Simulation summary

[HSE06] BaCaRu2O8 [P-1, triclinic], substitutional chlorine impurity at the oxygen site (4-fold site), 1 in 24: calculated widest gap in the density of states around E_F = 2.070 eV, calculated highest occupied to lowest unoccupied eigenvalue gap = 2.070 eV, net magnetic moment of the simulation cell (spin only) = 11 μ_B, highest spin magnetic moment among all atomic sites = 0.945 μ_B
[PBEsol] Cd6S2Se3Te [P31m, trigonal]: bulk modulus B = 53 GPa
[AM05] ScNbPd6 [P4/mmm]: mean density of states in a window of roughly ±0.4 eV centred on E_F = 0.490 states/eV per atom
[LDA] CsCl-type PdAl: mean density of states in a window of roughly ±0.4 eV centred on E_F = 0.321 states/eV per atom
[r2SCAN] In7Te [Fm-3m, cubic], neutral nitrogen at an interstitial site, 32-atom cell: mean density of states in a window of roughly ±0.4 eV centred on E_F = 0.434 states/eV per atom
[r2SCAN+SOC] Au3Ag4In2 [C2/m, monoclinic], (0 0 1) surface plane, 8.2 Å film: work function = 4.59 eV
[PBEsol] ordered In0.2Ga0.8P [R3m, rhombohedral], (11-20) surface plane, 7.8 Å film: conduction band minimum below the vacuum level = 4.17 eV
[r2SCAN] ordered Sn0.4Ge0.6 [C2, monoclinic], substitutional antimony impurity at the tin site (next to 2 Ge and 2 Sn), 1 in 12: substitution energy E_sub = 0.56 eV
[r2SCAN+D3(BJ)] Nb3PdS6 [R-3, rhombohedral], (11-20) surface plane, 8.7 Å film: work function = 5.36 eV
[PBEsol] Cd5ZnS4Se2 [P1, triclinic], substitutional bromine impurity at the sulfur site (site 1 of 4), 1 in 8: calculated widest gap in the density of states around E_F = 0.814 eV, calculated highest occupied to lowest unoccupied eigenvalue gap = 0.000 eV
[HSE06] Au6In2Sn [C2/m, monoclinic], (0 1 0) surface plane, 8.0 Å film (remark: doubtful): mean density of states in a window of roughly ±0.2 eV centred on E_F = 0.276 states/eV per atom
[HSE12] BiSeI [P21/m], sheet, 3 layers: conduction band minimum below the vacuum level = 4.46 eV; vs experiment: BiSeI (Pnma): electron affinity = 4.1 eV (film, UPS ionisation energy minus the measured optical gap)
[SevenNet-0 (machine-learned potential)] Cu2Sb3 [R-3c, rhombohedral], (10-11) surface plane, 11.2 Å film: surface energy γ = 0.31 J/m^2
[PBEsol] MnFe2Pt2Ni5 [P4/mmm], Cu substituting for Ni (next to 4 Fe, 4 Ni and 4 Pt), 20% Cu: unit-cell edge length a = 2.616 Å, c = 17.48 Å, mean dopant-site bond length (CN = 12) = 2.597 Å, ΔV/V (per-atom volumes) = 0.885 %
[MS-PBEl] HfTiFeIr [F-43m, cubic], (1 1 0) surface plane, 4.4 Å film (remark: doubtful): mean density of states in a window of roughly ±0.2 eV centred on E_F = 0.893 states/eV per atom, DOS spin polarization near E_F = -33.26 %, highest spin magnetic moment among all atomic sites = 1.738 μ_B
[PBEsol] Ge4SnSiN8 [R3m, rhombohedral]: mean atomic volume = 10.2 Å3/atom
[LDA] Ge2Si [C2, monoclinic], (1 0 0) surface plane, 8.3 Å film, hydrogen-capped: conduction band minimum below the vacuum level = 3.17 eV
[r2SCAN] elpasolite Cs2NaBiF6, neutral hydrogen at an interstitial site, 30-atom cell: maximum atomic displacement in the host lattice = 1.099 Å
[optB88-vdW] Y4Ge2N [I4/mmm, tetragonal], (0 0 1) surface plane, 22.6 Å film: mean density of states in a window of roughly ±0.2 eV centred on E_F = 0.740 states/eV per atom
[rVV10] Hf2NbSnS8 [P2/m], sheet, 1 layer: E_f = -1.12 eV atom⁻¹
[MACE-MPA-0 (machine-learned potential)] MgCd2SeTe2 [P3m1, trigonal], neutral hydrogen at an interstitial site, 36-atom cell, from the pure elements: ΔE_f = 1.12 eV
[PET-MAD-S 1.6 (machine-learned potential)] SrAg2Al2 [P4/nmm]: mean atomic volume = 22.1 Å3/atom
[HSE06] TiNb5Mo6 [Immm, orthorhombic], (0 0 1) surface plane, 6.8 Å film (remark: doubtful: it includes the strain energy of another functional's geometry): surface energy γ = 2.89 J/m^2
[HISS] Au4Cu4In [I4/m, tetragonal], (1 0 0) surface plane, 4.0 Å film (remark: doubtful: it includes the strain energy of another functional's geometry): surface energy γ = 1.20 J/m^2
[MACE-MPA-0 (machine-learned potential)] MgZn7S4Se4 [P3m1, trigonal], neutral sulfur vacancy (site 3 of 4), 48-atom cell, from the pure elements: ΔE_f = 3.84 eV
[r2SCAN] Co3AgCu2 [P3m1]: mean density of states in a window of roughly ±0.2 eV centred on E_F = 0.539 states/eV per atom, DOS spin polarization near E_F = -50.30 %, highest spin magnetic moment among all atomic sites = 2.006 μ_B
[BEEF-vdW] CaMgCu [P4/nmm, tetragonal]: bulk modulus B = 36 GPa
[PBEsol] Ti6CN [P-31c, trigonal], neutral titanium vacancy, 48-atom cell: mean density of states in a window of roughly ±0.4 eV centred on E_F = 0.969 states/eV per atom
[PET-OMat-S (machine-learned potential)] LaRu2Si2N [I4/mmm]: bulk modulus B = 166 GPa
[HSE06] Ca3Mg4Y2 [P-3m1, trigonal], (10-10) surface plane, 9.5 Å film: mean density of states in a window of roughly ±0.2 eV centred on E_F = 0.855 states/eV per atom
[r2SCAN+SOC] Ti2Pt2In [P4/mbm, tetragonal], (1 0 0) surface plane, 7.4 Å film: surface energy γ = 1.98 J/m^2
[MS-PBEl] Ta3VMn2Os2 [I4mm, tetragonal]: mean density of states in a window of roughly ±0.4 eV centred on E_F = 0.746 states/eV per atom